DFT results

Within r2SCAN meta-GGA, C49 titanium disilicide is found to have a lattice constant a of 3.528 Å, a lattice constant b of 13.51 Å and a lattice constant c of 3.564 Å. In the lab, TiSi2 (Cmcm) shows a = 3.55, b = 13.49, c = 3.55 Å (film, X-ray diffraction, on the paper's own axes). Within r2SCAN+rVV10, AgNCO [Cmcm, orthorhombic] is found to have a lattice constant b of 10.99 Å and a lattice constant c of 5.843 Å. When it is measured, a = 3.88, b = 10.752, c = 5.804 Å (crystal structure redetermination, on the paper's own axes). La2Sb4O8BrCl [I4/mmm, tetragonal] was studied in SevenNet-0+D3(BJ) (machine-learned potential), where its bulk modulus equals 66 GPa. Within DFT (PBEsol), the InGaTe(11-20) surface [P3m1, trigonal] (d_slab = 10.4 Å) is found to have a surface energy of 0.39 J/m2. Within HSE06 hybrid DFT, the SrGeN2(110) surface [I-42d, tetragonal] (d_slab = 4.0 Å) is found to have a calculated band gap of 2.51 eV. BaHBrCl [Pm, monoclinic] was studied in PET-MAD-S 1.6 (machine-learned potential), where its volume equals 27.0 Å³/atom. Strontium on the zirconium site in dizirconium silicide (Zr2Si) [I4/mcm, tetragonal] (site fraction 1/16) was studied in r2SCAN meta-GGA (remark: doubtful: it includes the strain energy of another functional's geometry), where its substitution energy equals 3.42 eV. Within DFT (PBEsol), the Pt3Ni5(11-20) surface [R3m, rhombohedral] (d_slab = 4.0 Å) is found to have a density of states within about 0.2 eV of the Fermi level of 1.762 states/eV per atom, a spin polarisation near the Fermi level of -71.06 % and a largest spin moment on one atom of 0.956 μB.